Simulation summary

With r²SCAN, we obtain for O6Se2Sn in P2_1/c an average ε_∞ of 3.349 and an orientationally averaged refractive index in the long-wavelength limit of 1.830. Calculations on half-Heusler LuNiSb with optB86b-vdW yield an atomic volume of 20.1 Å^3/atom. Experimentally, it has a volume of 20.04 Å³/atom (diffraction). With r2SCAN+D4, we obtain for MgS2Zn in Pna2_1 (+0.5% biaxial strain in the (001) plane) an atomic volume of 21.0 Å^3/atom. With r²SCAN, we obtain for Au2CrO2 in P-3m1 a lowest optical phonon frequency at Γ (imaginary shown as negative) of 15.83 cm⁻¹. Calculations on O3PdSr in C2/m with PBEsol yield an atomic volume of 13.3 Å^3/atom. Calculations on Ta3NbN4O4 in P1 with r2SCAN+D3(BJ)-ATM yield an average ε_∞ of 8.293 and an orientationally averaged refractive index in the long-wavelength limit of 2.880. With r²SCAN, we obtain for BeHg2S3 in Imm2 an atomic volume of 21.4 Å^3/atom. Calculations on Be2Si in Fm-3m with HSE06 yield a lowest optical phonon frequency at Γ (imaginary shown as negative) of 376.7 cm⁻¹. Calculations on CaScNi2Ga2 in P-3m1 with MACE-MPA-0 (machine-learned potential) yield an atomic volume of 18.3 Å^3/atom. Calculations on Pb4Se2STe in Cmmm with MACE-MPA-0 (machine-learned potential) yield a Θ_D (elastic) of 177.4 K. Calculations on Cs3Rb2AgSb2 in R-3m with SevenNet-0+D3(BJ) (machine-learned potential) yield a lowest optical phonon frequency at Γ (imaginary shown as negative) of 34.64 cm⁻¹. With PBEsol, we obtain for Cs4CuKO2Se in P4/mmm an electron band mass of 0.46 m0. With LC-ωPBE, we obtain for L21 AlFe2Ta a calculated band gap of 6.43 eV. Calculations on Te2Zr3 in I4/mmm with optB88-vdW (remark: doubtful: it includes the strain energy of another functional's geometry) yield a formation enthalpy of -0.72 eV atom⁻¹. Calculations on Cl4OW in I4 with vdW-DF-cx yield a lowest optical phonon frequency at Γ (imaginary shown as negative) of 107.1 cm⁻¹. Calculations on Ge6SSeTe4 in P3m1 (-3% biaxial strain in the (0001) plane, other dimensions held) with HSE06 (remark: doubtful: the gap is so narrow that the bands may be crossed or inverted) yield a calculated band gap of 0.12 eV. With HSE06, we obtain for V4WZr in F-43m (remark: without LO-TO splitting) an ω_max(Γ) of 316 cm⁻¹. Calculations on Ba2FLaO3 in P4/nmm with HSE06 (remark: without LO-TO splitting) yield an ω_max(Γ) of 567 cm⁻¹. Calculations on AgAl7 in Cmmm with r²SCAN yield an atomic volume of 16.2 Å^3/atom. Calculations on CaY2InS in P4/mmm with PBEsol+SOC yield a calculated band gap of 0.00 eV. Calculations on Ir2Ni in P-3m1 (+2% uniaxial strain along [11-20]) with PBEsol yield a magnetic moment per atom of 0.00 μB/atom. Calculations on C6Ti5Zr in P-3m1 with r²SCAN yield a ρ_ab (phonon-limited, 300 K) of 14.41 micro-ohm cm, a phonon resistivity ρ_ph parallel to c at T = 300 K of 15.49 micro-ohm cm, a λ_e-ph of 0.219 and a mean free path l_e of conduction electrons at 300 K of 19.10 nm. With r2SCAN+D3(BJ)-ATM, we obtain for Pt4Cd in R-3m a formation enthalpy of -0.08 eV atom⁻¹. With r²SCAN, we obtain for AsNbOs in F-43m (on the lattice of NbOsSb) a mean NN distance of 2.685 angstrom and an avg. NN distance at the As site (4 neighbors) of 2.685 angstrom.